Pr2(C2O4)(HPO3)2·4H2O (P-1): theory against experiment

Volume. Calculations give 11.35 Å³/atom with r2SCAN meta-GGA. In the lab it is 11.40 Å³/atom (296 K, diffraction).